DFT results

PET-MAD-S 1.6 (machine-learned potential) predicts that Ga3Al5As8 (space group Cm) (Cm order with 50% unlike pairs) has a volume of 22.9 Å³ per atom. r²SCAN gives RbAlP (space group C2/m) (+1.6% uniaxial strain along [010]) a volume of 26.1 Å³ per atom. MACE-MPA-0 (machine-learned potential) gives Sn3Se4 (space group C2/m) a volume of 29.3 Å³ per atom. PET-OMat-S (machine-learned potential) predicts that Cs2AuBi (space group Cmcm) ((001) in-plane biaxial strain of +1.5%) has a volume of 47.2 Å³ per atom. r²SCAN predicts that Zn2OCl2 (space group Fddd) (uniaxial [001] strain of +1.5%) has a volume of 16.9 Å³ per atom. PBEsol predicts that NaBaLaBr6 (space group P3) has a volume of 29.6 Å³ per atom. PBEsol gives Zn3Hg4STe6 (space group R3m) a volume of 30.4 Å³ per atom. r²SCAN predicts that MgCo2Si (space group Fm-3m) has a volume of 11.2 Å³ per atom. rVV10 gives AsCl5 (space group P21/c) a volume of 25.9 Å³ per atom. In the lab, unstrained MnB4 (C2/m) shows a volume of 7.33 Å³/atom (diffraction). PBEsol predicts that MnB4 (space group Pnnm) (+3% biaxial strain in the (100) plane) has a volume of 7.5 Å³ per atom. PBEsol predicts that AuSnBi (space group P-43m) has a volume of 26.5 Å³ per atom. GFN1-xTB (tight binding) gives WCo3Si5 (space group I-4m2) (-0.8% biaxial strain in the (001) plane) a volume of 14.3 Å³ per atom.